First-principles data

DFT-HSE06 gives K2LiIrCl6 in I4/m (remark: doubtful) an electron effective mass m* of 1.08 m_0.
rSCAN predicts that PdB in P4/nmm (remark: doubtful: the k-mesh, or the interpolation on it, may be too coarse) has an average DOS within approximately ±0.2 eV of the Fermi level of 0.238 states/eV per atom and a mean Fermi speed of 4.906 10⁵ m/s.
SevenNet-l3i5 (machine-learned potential) gives YAgO in P4/nmm (remark: without LO-TO splitting) a highest optical phonon frequency at Γ of 468 cm^-1.
HSE06+D3(BJ) gives SiC in Cmmm (at 4 GPa) an atomic volume of 13.7 Å^3/atom. In the lab, SiC (R3m) at ambient pressure shows a volume of 10.33 Å³/atom (diffraction).
DFT-HSE06 gives B2AsN in P-4m2 (+1.5% biaxial strain in the (001) plane, other dimensions held) a lowest optical-branch frequency at the BZ center (negative for an imaginary mode) of 330.2 cm^-1.
LAK gives Sr2AuN in R-3m (remark: doubtful: it includes the strain energy of another functional's geometry) an E_f of -0.84 eV/atom.
DFT-r2SCAN gives Zr2N2O in I4/mmm (remark: doubtful) a hole effective mass mh* harmonically averaged over directions of 0.751 m_0.
DFT-r2SCAN gives Ga2AsSb in Cm a lowest optical-branch frequency at the BZ center (negative for an imaginary mode) of 50.71 cm^-1.